PBE0@PBE run on Be3ZnO4 (I-42m), +0.5% biaxial strain in the (001) plane finished: calculated band gap = 7.05 eV
SCAN run on rhombohedral aluminium carbide, -1.5% biaxial strain parallel to (0001) finished: volume = 11.1 Å³ per atom [lab value: unstrained Al4C3 (R-3m): volume 11.42 Å³/atom (diffraction)]